Simulation summary

Compound; Symmetry; Case; measured; Functional; Average volume per atom [A^3/atom]
cubic SrF2; Fm-3m; at 20 GPa; SrF2 (Fm-3m) at ambient pressure: volume 16.26 Å³/atom (diffraction); PET-OMAD-S (machine-learned potential); 13.3
ordered CdS0.5Te0.5; #166; -; -; DFT (PBE); 24.7
TiGa3; #123; -; TiGa3 (I4/mmm): volume 15.67 Å³/atom (diffraction); MACE-MPA-0 (machine-learned potential); 17.3
Ag; -; -; volume 16.87 Å³/atom (diffraction); MEAM (force field); 16.9
L12 AuCu3; -; -; volume 13.08 Å³/atom (diffraction); DFT (PBEsol); 12.8
Ge; -; at 1.5 gigapascals; Ge (Fd-3m) at ambient pressure: volume 22.64 Å³/atom (298 K, diffraction); MS2; 22.4
TiAg; #129; -; TiAg (P4/mmm): volume 17.17 Å³/atom (diffraction); AM05; 16.4
CdBeSSe; #160; -; -; PET-OMAD-S (machine-learned potential); 20.6
B2 ScRu; #221; -; volume 16.43 Å³/atom (diffraction); DFT-LDA; 15.5
InW; #221; -; -; PET-MAD-S 1.6 (machine-learned potential); 18.0
ordered KMg0.5Zn0.5F3; #225; -; -; DFT (PBEsol); 13.0
LaAuGe; P63mc; -; volume 23.45 Å³/atom (diffraction); r2SCAN+D3(BJ)-ATM; 23.6